Calculations on K₂TlInBr₄ (#10) with PBEsol (remark: doubtful) yield a hole effective mass (harmonic mean over directions) of 1.402 mₑ.

With LDA, we obtain for Ba2GaTaO6 (Fm-3m) a mean atomic volume of 12.7 Å3/atom.

With PBEsol, we obtain for ZrTiV₂O₈ (#1) a calculated electronic band gap of 0.00 eV.

Calculations on SrZnC2O6 (R-3) with BEEF-vdW yield a θ_D from the mean sound velocity of 404.0 K.

Calculations on Cd₅ZnSe₂Te₄ (#156) with HSE06 yield a conduction-band effective mass of 0.11 mₑ.

Calculations on Ca₄ScGa₅O₁₃ (#82) with PBEsol (remark: doubtful: the cells may differ in a second way, such as a distortion that only some of them made, so their differences needn't come from the stated change) yield a static ε_r of 8.9.

Measurements on CuAlS2 (I-42d) find a band gap of 3.49 eV (chalcopyrite, direct). With HSE06, we obtain for chalcopyrite CuAlS₂ a calculated electronic band gap of 3.16 eV.

Calculations on B₆Ge (#166) with SCAN+rVV10 yield a mean atomic volume of 9.4 Å3/atom.

Calculations on LaAgMo₂O₈ (#82) (-1.5% biaxial strain in the (001) plane) with r2SCAN yield an out-of-plane strain normal to (001) of 1.553 %.

With HSE06, we obtain for vacancy-ordered double perovskite Cs₂TeBr₆ (on the lattice of Cs2TeCl6) a calculated lowest direct band-gap energy E_dir of 2.832 eV.

With HSE06, we obtain for HfTaTi₃Ir (#160) a mean atomic volume of 17.3 Å3/atom.

Calculations on tetragonal zircon BiVO₄ (+0.8% uniaxial strain along [100]) with PBEsol yield an energy difference ΔE with respect to the unstrained lattice of 0.465 meV atom⁻¹ and a uniaxial stress (tension positive) of 1.291 GPa.

As measured, unstrained TiFeCoSi (F-43m) has a saturation moment per atom of 0.3108 μB (magnetometry). With r2SCAN+SOC, we obtain for TiFeCoSi (F-43m) (+1.5% biaxial strain in the (001) plane) a net magnetic moment μ of 0.25 μB per atom.

Calculations on CuAl2-type Zr₂Ni with EAM (force field) yield a wavenumber of the lowest-lying optical phonon at the Brillouin zone centre (negative if imaginary) of 93.79 1/cm.

With HSE06, we obtain for AgBi2AsS2 (I-4m2) (at 1 GPa) (remark: without LO-TO splitting) a highest Γ-point phonon frequency of 235 1/cm.

Calculations on Zr₄TaAl (#38) with EAM (force field) yield a mean atomic volume of 21.8 Å3/atom.

With r2SCAN, we obtain for CdCN₂ (#166) (+1.5% shear strain between [0001] and [11-20]) a calculated lowest direct band-gap energy E_dir of 2.771 eV.

Calculations on Ca₃Ag₂Al (#123) with AM05 yield an electronic density of states near the Fermi level (within about 0.2 eV) of 0.656 states/eV per atom.

Calculations on CsRbMg2Sb2 (P4mm) with PBEsol (remark: doubtful) yield a static ε_r of 12.6.

With PBEsol, we obtain for Pd₂AgB (#160) a θ_D from the mean sound velocity of 255.9 K.

With PBEsol, we obtain for Ba₄SnGe₃O₁₂ (#1) a bulk elastic modulus of 55 GPa.

With r2SCAN, we obtain for In₄Se₅S (#6) a wavenumber of the lowest-lying optical phonon at the Brillouin zone centre (negative if imaginary) of 27.30 1/cm.

Calculations on Cd₃HgS₂Se₂ (#160) (+3% biaxial strain in the (10-10) plane, other dimensions held) with HSE06 yield a calculated electronic band gap of 0.94 eV.

With PET-MAD-S 1.6 (machine-learned potential), we obtain for Cs₂Na₂SeTe (#99) a mean atomic volume of 36.7 Å3/atom.

Calculations on ScIn₃O₄Cl₂Br₂ (#42) with r2SCAN+rVV10 (remark: doubtful: it includes the strain energy of another functional's geometry) yield a ΔE_mix vs. Pmm2 Sc₂O₂ClBr and Pmm2 In₂O₂ClBr of 18.96 meV atom⁻¹.

With PBEsol+SOC, we obtain for ErPdSb (F-43m) (remark: doubtful) an electronic density of states near the Fermi level (within about 0.4 eV) of 1.966 states/eV per atom.

Calculations on InGa₄Sb₂As₃ (#160) with AM05 yield a calculated electronic band gap of 0.00 eV.

Calculations on Nb₅Co (#123) with HSE06 yield an electronic density of states near the Fermi level (within about 0.4 eV) of 0.806 states/eV per atom.

With PET-OMAD-S (machine-learned potential), we obtain for Sc₃GaPb (#221) a ΔH_f of -0.23 eV per atom.

With SevenNet-0 (machine-learned potential), we obtain for Li₂PbSe₃ (#44) (remark: doubtful: it relaxed to a cell whose proportions differ from the given one's by over 8%) a wavenumber of the lowest-lying optical phonon at the Brillouin zone centre (negative if imaginary) of 50.87 1/cm.

Calculations on KNaCdTe₂ (#119) with r2SCAN+D3(BJ) yield a wavenumber of the lowest-lying optical phonon at the Brillouin zone centre (negative if imaginary) of 56.44 1/cm, a one-third of the trace of the high-frequency dielectric tensor of 5.574 and a polarization-averaged long-wavelength refractive index of 2.361.

Calculations on Ba2AuBi (Fm-3m) with r2SCAN yield a mean atomic volume of 36.4 Å3/atom.